r2SCAN+rVV10 run on Ag3K2Cs7As2I6 (No. 166) finished: calculated VBM–CBM gap = 1.79 eV
G0W0 with spin-orbit coupling run on SnBeAs2 (No. 33) finished: calculated VBM–CBM gap = 1.18 eV
DFT-r2SCAN run on strontium orthovanadate (No. 166) finished: calculated VBM–CBM gap = 4.09 eV; vs experiment: optical gap 3.75 eV (powder, diffuse reflectance edge)
DFT-HSE06 run on BaSrTa2O7 (Immm) finished: calculated VBM–CBM gap = 3.76 eV
r2SCAN+rVV10 run on SnLa2 (No. 139) finished: calculated VBM–CBM gap = 0.00 eV
GW (G0W0@r2SCAN) run on VNbY2O8 (No. 82) finished: calculated VBM–CBM gap = 5.02 eV
DFT-HSE06 run on CaMgHf2O6 (P42/nmc) finished: calculated VBM–CBM gap = 6.12 eV
DFT-HSE06 run on BeCd2MgS4 (No. 82) finished: calculated VBM–CBM gap = 3.33 eV
HSEsol run on InMg13Te7Se7 (No. 1) finished: calculated VBM–CBM gap = 1.61 eV
DD-r2SCANH with spin-orbit coupling run on VAg3Te4 (No. 215) finished: calculated VBM–CBM gap = 1.33 eV
DFT-HSE06 run on CsCdZn3Ga3Al2Te3Se9 (P1) finished: calculated VBM–CBM gap = 2.72 eV
DD-RSH-CAM with spin-orbit coupling run on CaBAsO5 (No. 14) finished: calculated VBM–CBM gap = 7.62 eV